1. AgCdBi (C2/m): MACE-MPA-0 (machine-learned potential) (remark: doubtful: it relaxed to a cell whose proportions differ from the given one's by over 8%) volume 26.2 Å³/atom
2. Ge2S3Te (P3m1): r²SCAN+rVV10 density of states within about 0.2 eV of the Fermi level 0.343 states/eV per atom
3. CaMgAu2 (P4/mmm): HSE06 hybrid DFT density of states within about 0.4 eV of the Fermi level 0.335 states/eV per atom
4. La2Rh4ZnIn5 (Cmmm): DFT (PBEsol) volume 20.5 Å³/atom
5. RuAgGaAl (F-43m): DFT (PBEsol) volume 14.4 Å³/atom
6. Ga3SbS3 (Cm): r2SCAN meta-GGA density 4.023 g/cm³, mean distance to the nearest neighbour 2.306 Å, lattice constant a 13.39 Å, lattice constant b 3.903 Å, lattice constant c 6.851 Å, β of the conventional cell 99.92 °
7. NbIn (P21/m): MS2 density of states within about 0.2 eV of the Fermi level 0.411 states/eV per atom, mean Fermi velocity 3.914 10⁵ m/s
8. Cu2TlAlTe4 (I-42m): DFT (PBEsol) lowest optical phonon at the zone centre (negative if imaginary) 41.86 cm⁻¹, mean lattice thermal conductivity at 300 K 5.850 W/(m K), lattice thermal conductivity across the c axis at 300 K 6.263 W/(m K), lattice thermal conductivity along the c axis at 300 K 5.023 W/(m K), mean lattice thermal conductivity at 300 K with a single isotope of each element 5.914 W/(m K)
9. Ag2Al2STeSe2 (C2), biaxial ε_∥ = +1%, (001) plane: AM05 calculated band gap 1.42 eV
10. Ti2VSn (P4/mmm): r²SCAN+rVV10 energy of formation -0.26 eV/atom
11. RhNiP (F-43m), on the lattice of CuNiP: r2SCAN meta-GGA net moment 0.00 μB/atom
12. Ba2Sr2P2O (I4/mmm): MACE-MPA-0 (machine-learned potential) energy of formation -1.58 eV/atom
13. Ba2CoIr3As4 (C222): HSE06 hybrid DFT volume 21.0 Å³/atom
14. TiPt2S3Se3 (P3m1), biaxial ε_∥ = -1.5%, (0001) plane: optB88-vdW volume 21.1 Å³/atom
15. MgScIrGe (F-43m): DFT-LDA mean electron mass 0.24 m_e
16. Mg4Zn2GeO8 (I4/mmm): DFT (PBEsol) shear modulus (Hill average) 89.99 GPa, Young's modulus (Hill average) 224.9 GPa, highest zone-centre vibration of the computed cell 595.2 cm⁻¹, energy of mixing from Mg6GeO8 and Zn6GeO8 in the Fm-3m structure -5.648 meV/atom, Poisson's ratio (Hill average) 0.250, longitudinal speed of sound in a polycrystal 7.549 km/s
17. PtRhCuAl3 (Pmm2), in the unit cell of PtAgCuAl3: HISS density of states within about 0.2 eV of the Fermi level 0.364 states/eV per atom
18. AgCuTl2S4 (I-42m), biaxial ε_∥ = +3.6%, (001) plane: r2SCAN meta-GGA strain normal to the (001) plane -5.652 %
19. AgHg2GaS4 (I-42m): r²SCAN+SOC hole mass (harmonic mean over directions) 0.367 m_e
20. Cd2AsI (I-42d): DFT (PBEsol) (remark: doubtful) mean electronic relative permittivity 8.464, long-wavelength refractive index (mean over directions) 2.909
21. rock salt lanthanum arsenide (Fm-3m): DFT-LDA volume 27.9 Å³/atom; vs experimental value: volume 29.09 Å³/atom (diffraction)
22. wurtzite boron phosphide: PET-OMAD-S+D3(BJ) (machine-learned potential) mean lattice thermal conductivity at 300 K 483.9 W/(m K), lattice thermal conductivity across the c axis at 300 K 521.9 W/(m K), lattice thermal conductivity along the c axis at 300 K 407.8 W/(m K), mean lattice thermal conductivity at 300 K with a single isotope of each element 530.3 W/(m K); vs experimental value: BP (F-43m): thermal conductivity 490 W/(m K), thermal conductivity 540 W/(m K)
23. SnNiSb (F-43m): DFT-LDA volume 20.0 Å³/atom
24. Au5Ag (P-62m), [0001], [11-20] shear strain component = +0.75%: PET-OMAD-S (machine-learned potential) lowest optical phonon at the zone centre (negative if imaginary) 48.75 cm⁻¹